Task: estimate the rVV10 result for TiSnS2Te2 (space group P3m1).
Answer: density of states within about 0.2 eV of the Fermi level 0.298 states/eV per atom, shear modulus (Hill average) 16.55 GPa, Young's modulus (Hill average) 42.76 GPa, elastic constant C11 85.26 GPa, elastic constant C12 31.13 GPa and elastic constant C13 16.47 GPa

Task: estimate the r²SCAN result for tetragonal ReInAl2 intermetallic (space group I4/mmm) (on the lattice of MnInAl2) (remark: without LO-TO splitting).
Answer: top optical phonon 304 cm-1

Q: What does r²SCAN give for KAgZn3O4 (space group Cm) (remark: doubtful)?
A: The hole mass (harmonic mean over directions) is 1.089 m_e.

Task: estimate the TASK result for orthorhombic barium titanium trisulfide (space group Cmmm).
Answer: hole mass (harmonic mean over directions) 0.644 m_e

Task: estimate the r²SCAN result for monoclinic Sn5GeSi3C3 (space group Cm) (+2% biaxial strain in the (010) plane) (remark: without LO-TO splitting).
Answer: top optical phonon 546 cm-1

Task: estimate the r²SCAN result for cubic magnesium dioxide (space group Pa-3) (+3% uniaxial strain along [001], other dimensions held).
Answer: calculated band gap 4.53 eV
Experiment gives MgO2 (Pa-3) an optical gap of 4.41 eV (nanostructure, UV-Vis absorption).

Q: What does r2SCAN+D3(BJ) give for SiP (space group C2/m) (+1.5% uniaxial strain along [010])?
A: The volume is 20.5 Å³/atom.
Experimentally, unstrained SiP (Cmc21) has a volume of 20.64 Å³/atom (293 K, diffraction).

Task: estimate the SevenNet-l3i5 (machine-learned potential) result for rhombohedral GaAl6Sb3As4 (space group R3m).
Answer: energy of formation -0.31 eV/atom